Calculated properties

Experiment gives undoped ZnO (zinc blende, F-43m) a band gap of 3.27 eV. r2SCAN0 gives a cadmium substitutional on zinc in cubic ZnO (space group F-43m) (1 in every 16 substituted) a theoretical maximum gap around the Fermi energy of 3.271 eV and a theoretical energy of the lowest unoccupied state relative to the highest occupied state of 3.271 eV.

As measured, undoped ScVO4 (I41/amd) has an optical gap of 3.49 eV (77 K, lowest band of the luminescence excitation spectrum). r2SCANh predicts that Cu substituting for V in scheelite-type ScVO4 (space group I41/a) (1 in 10) (remark: doubtful) has a theoretical maximum gap around the Fermi energy of 0.948 eV.

DFT-HSE06 predicts that hexagonal AgNaF2 (space group P6_3/mmc) has a theoretical maximum gap around the Fermi energy of 3.485 eV and a theoretical energy of the lowest unoccupied state relative to the highest occupied state of 3.485 eV.

DD-r2SCANH gives a nitrogen substitutional on oxygen (4-fold site) in orthorhombic AgKCO3 (space group Ibca) (1 in every 12 substituted) a theoretical maximum gap around the Fermi energy of 4.406 eV, a theoretical energy of the lowest unoccupied state relative to the highest occupied state of 4.406 eV, a net spin magnetization integrated over the cell of 1 μ_B and a maximum local spin moment of 0.612 μ_B.

DFT-HSE06 predicts that a neutral Cl vacancy in Fr2NaFeCl6 (space group Fm-3m) (30-atom cell) has a theoretical maximum gap around the Fermi energy of 0.916 eV, a theoretical energy of the lowest unoccupied state relative to the highest occupied state of 0.686 eV, a net spin magnetization integrated over the cell of 14 μ_B and a maximum local spin moment of 4.200 μ_B.

DFT (LDA) gives a neutral vacancy on the selenium sublattice (site 2 of 5) in trigonal Ga8Se5S3 (space group P3m1) (48-atom simulation cell) a theoretical maximum gap around the Fermi energy of 0.540 eV and a theoretical energy of the lowest unoccupied state relative to the highest occupied state of 0.540 eV.

DFT-HSE06 gives orthorhombic CrCoMgS4 (space group Imma) a theoretical maximum gap around the Fermi energy of 1.860 eV, a theoretical energy of the lowest unoccupied state relative to the highest occupied state of 1.860 eV and a maximum local spin moment of 2.938 μ_B.

DFT-HSE06 predicts that a neutral Al vacancy (site 7 of 7) in Al7P6As (space group R3m) (56-atom cell) (remark: doubtful: the moment doesn't fit the electron count, so bands are partly filled on this k-mesh) has a theoretical maximum gap around the Fermi energy of 0.850 eV, a theoretical energy of the lowest unoccupied state relative to the highest occupied state of 0.000 eV, a net spin magnetization integrated over the cell of 1.5 μ_B and a maximum local spin moment of 0.317 μ_B.

As measured, TiMgO3 (geikielite, R-3) has a band gap of 3.7 eV. B3PW91 predicts that LiNbO3-type TiMgO3 (space group R3c) has a theoretical maximum gap around the Fermi energy of 5.287 eV and a theoretical energy of the lowest unoccupied state relative to the highest occupied state of 5.287 eV.

As measured, TiO2 (Pbcn) has an optical gap of 3.18 eV (nanostructure, roughly, taken as an indirect gap, at an unstated temperature, by EELS and diffuse reflectance, on a nanocrystalline powder). DFT-HSE06 predicts that Cu substituting for Ti in TiO2-II (space group Pbcn) (6.25% Cu) has a theoretical maximum gap around the Fermi energy of 2.321 eV, a theoretical energy of the lowest unoccupied state relative to the highest occupied state of 1.039 eV, a net spin magnetization integrated over the cell of 1 μ_B and a maximum local spin moment of 0.556 μ_B.

DFT-r2SCAN predicts that orthorhombic HgAg2GeS2Se2 (space group Fmm2) has a theoretical maximum gap around the Fermi energy of 0.213 eV and a theoretical energy of the lowest unoccupied state relative to the highest occupied state of 0.213 eV.

RS-DDH gives Hg substituting for Cd in stannite Cu2CdSiTe4 (space group I-42m) (1 in 4) a theoretical maximum gap around the Fermi energy of 0.833 eV and a theoretical energy of the lowest unoccupied state relative to the highest occupied state of 0.833 eV.

PBEsol+D3(BJ) gives a potassium substitutional on strontium in hexagonal Sr2H3NO6 (space group P-62m) (1 in every 4 substituted) a theoretical maximum gap around the Fermi energy of 3.040 eV and a theoretical energy of the lowest unoccupied state relative to the highest occupied state of 0.000 eV.

Measurements on InS (Pnnm) find a band gap of 2.07 eV (β, orthorhombic, indirect). DFT-HSE06 gives orthorhombic InS (space group Pnnm) a theoretical maximum gap around the Fermi energy of 2.191 eV and a theoretical energy of the lowest unoccupied state relative to the highest occupied state of 2.191 eV.

BEEF-vdW predicts that trigonal Ga5InP3As3 (space group P3m1) has a theoretical maximum gap around the Fermi energy of 0.337 eV and a theoretical energy of the lowest unoccupied state relative to the highest occupied state of 0.337 eV.

HSE06+D3(BJ) gives Bi substituting for Te (site 1 of 2) in Al2Te2BrI (space group Cm) (1 in 12) a theoretical maximum gap around the Fermi energy of 2.080 eV and a theoretical energy of the lowest unoccupied state relative to the highest occupied state of 0.000 eV.

DFT-HSE06 gives a neutral O vacancy (site 2 of 4) in AsNbO4 (space group Pc) (24-atom cell) a theoretical maximum gap around the Fermi energy of 1.825 eV and a theoretical energy of the lowest unoccupied state relative to the highest occupied state of 1.347 eV.

DD-RSH-CAM gives a silver substitutional on strontium (site 2 of 2) in α-SrSiO3 (1 in every 6 substituted) (remark: doubtful) a theoretical maximum gap around the Fermi energy of 5.369 eV.

mBEEF predicts that a phosphorus substitutional on nitrogen (6-fold site) in orthorhombic ZnMg5N4 (space group Pmmn) (1 in every 16 substituted) has a theoretical maximum gap around the Fermi energy of 1.371 eV and a theoretical energy of the lowest unoccupied state relative to the highest occupied state of 1.371 eV.

DFT-HSE06 gives a neutral aluminum antisite on the gallium site (site 2 of 2) in rhombohedral AlGa6Sb7 (space group R3) (28-atom simulation cell) a theoretical maximum gap around the Fermi energy of 1.028 eV and a theoretical energy of the lowest unoccupied state relative to the highest occupied state of 1.028 eV.

v2-sregTM predicts that a barium substitutional on potassium (12-fold site) in tetragonal CrK3O8 (space group I-42m) (1 in every 6 substituted) has a theoretical maximum gap around the Fermi energy of 1.741 eV and a theoretical energy of the lowest unoccupied state relative to the highest occupied state of 0.000 eV.

DFT-HSE06 gives neutral oxygen at an interstitial site in monoclinic AlInSc4N6 (space group P2/m) (24-atom simulation cell) a theoretical maximum gap around the Fermi energy of 2.009 eV and a theoretical energy of the lowest unoccupied state relative to the highest occupied state of 2.009 eV.

DFT (LDA) gives a neutral sulfur antisite on the selenium site (site 1 of 4) in trigonal Ge6SSe4Te (space group P3m1) (36-atom simulation cell) a theoretical maximum gap around the Fermi energy of 0.306 eV and a theoretical energy of the lowest unoccupied state relative to the highest occupied state of 0.306 eV.

DFT-HSE06 predicts that a neutral chlorine antisite on the bromine site in a sheet of ZrBrCl (36-atom simulation cell) has a theoretical maximum gap around the Fermi energy of 1.513 eV and a theoretical energy of the lowest unoccupied state relative to the highest occupied state of 1.513 eV.

DFT-HSE06 gives As substituting for N in NH4At (space group P-43m) (1 in 8) a theoretical maximum gap around the Fermi energy of 3.373 eV and a theoretical energy of the lowest unoccupied state relative to the highest occupied state of 3.373 eV.

In the lab, Bi2MnTe4 (R-3m) shows a band gap of 0.17 eV (single crystal, 30 K, infrared interband onset) and an ordered moment of 4.04 μB (for Mn, 10 K, neutron powder diffraction). HISS gives triclinic Bi2MnTe4 (space group P-1) (remark: not the ground state) a theoretical maximum gap around the Fermi energy of 1.310 eV, a theoretical energy of the lowest unoccupied state relative to the highest occupied state of 1.310 eV and a maximum local spin moment of 4.698 μ_B.

DFT-HSE06 gives a neutral phosphorus antisite on the indium site in monoclinic Ga3InP3As (space group Pm) (32-atom simulation cell) (remark: doubtful) a theoretical maximum gap around the Fermi energy of 0.855 eV.

In the lab, undoped SiC (4H polytype, P63mc) shows a band gap of 3.26 eV. DFT (LDA) predicts that a niobium substitutional on silicon (site 1 of 2) in 4H-SiC (space group P6_3mc) (1 in every 16 substituted) has a theoretical maximum gap around the Fermi energy of 1.868 eV and a theoretical energy of the lowest unoccupied state relative to the highest occupied state of 0.000 eV.

DFT-HSE06 gives a neutral vacancy on the indium sublattice in tetragonal Al4InP5 (space group I-4m2) (50-atom simulation cell) a theoretical maximum gap around the Fermi energy of 1.232 eV, a theoretical energy of the lowest unoccupied state relative to the highest occupied state of 0.000 eV, a net spin magnetization integrated over the cell of 1 μ_B and a maximum local spin moment of 0.103 μ_B.

rev-vdW-DF2 predicts that a neutral S-on-Te antisite (site 2 of 3) in WMo3S2Te6 (space group Pmm2) (24-atom cell) has a theoretical maximum gap around the Fermi energy of 0.480 eV and a theoretical energy of the lowest unoccupied state relative to the highest occupied state of 0.480 eV.

DFT-HSE06 gives trigonal Zn6Hg2S5Se3 (space group P3m1) a theoretical maximum gap around the Fermi energy of 0.860 eV and a theoretical energy of the lowest unoccupied state relative to the highest occupied state of 0.860 eV.

Experiment gives undoped WNiO4 (wolframite, P2/c) a band gap of 2.97 eV. DFT-HSE06 predicts that a selenium substitutional on oxygen (next to 1 Ni and 2 W) in monoclinic WNiO4 (space group P2/c) (1 in every 16 substituted) (remark: not the ground state) has a theoretical maximum gap around the Fermi energy of 2.456 eV, a theoretical energy of the lowest unoccupied state relative to the highest occupied state of 2.456 eV, a net spin magnetization integrated over the cell of 8 μ_B and a maximum local spin moment of 1.768 μ_B.